DFT results

## trigonal Pb2MgS3 (P-3m1, #164)
PET-OMAD-S (machine-learned potential) results
remark: without LO-TO splitting
highest Γ-point phonon frequency: 299 1/cm

## NaCl-type indium(II) telluride, at 6 GPa
PET-OMAD-S (machine-learned potential) results
remark: without LO-TO splitting
highest Γ-point phonon frequency: 119 1/cm

## hcp scandium, -3% uniaxial strain along [0001]
PBEsol results
remark: without LO-TO splitting
highest Γ-point phonon frequency: 260 1/cm
measured: unstrained Sc (P63/mmc): highest zone-centre phonon = 230.5 cm⁻¹ (inelastic neutron scattering)

## tetragonal SbGa3P4 (I-42m, #121)
PBEsol results
remark: without LO-TO splitting
highest Γ-point phonon frequency: 356 1/cm

## rhombohedral ScInN2 (R3m, #160)
PBE results
remark: without LO-TO splitting
highest Γ-point phonon frequency: 573 1/cm

## tetragonal diplatinum silicide (I4/mmm, #139), +2.25% shear strain between [100] and [001]
PBEsol results
remark: without LO-TO splitting
highest Γ-point phonon frequency: 350 1/cm

## trigonal CaGaSiH (P3m1, #156)
PBEsol results
remark: without LO-TO splitting
highest Γ-point phonon frequency: 1153 1/cm

## dolomite CaMgC2O6 (R-3)
PBEsol results
remark: without LO-TO splitting
highest Γ-point phonon frequency: 1442 1/cm
measured: highest zone-centre phonon = 1441 cm⁻¹ (295 K, Raman)

## rhombohedral RbO3F (R3m, #160)
PBEsol results
remark: without LO-TO splitting
highest Γ-point phonon frequency: 992 1/cm

## calcite-type aluminium orthoborate
PBEsol results
remark: without LO-TO splitting
highest Γ-point phonon frequency: 1246 1/cm

## rutile tin(IV) oxide, -2% biaxial strain in the (001) plane
PBEsol results
remark: without LO-TO splitting
highest Γ-point phonon frequency: 770 1/cm
measured: unstrained SnO2 (P42/mnm): highest zone-centre phonon = 781 cm⁻¹ (Raman)

## tetragonal GaAl2P2As (I-4m2, #119)
PBE+D3 results
remark: without LO-TO splitting
highest Γ-point phonon frequency: 439 1/cm